scheelite-type strontium molybdate (space group I4<sub>1</sub>/a, tetragonal) by SCAN → volume per atom 14.4 Å³ per atom [lab value: volume = 14.64 Å³/atom (298 K, diffraction)]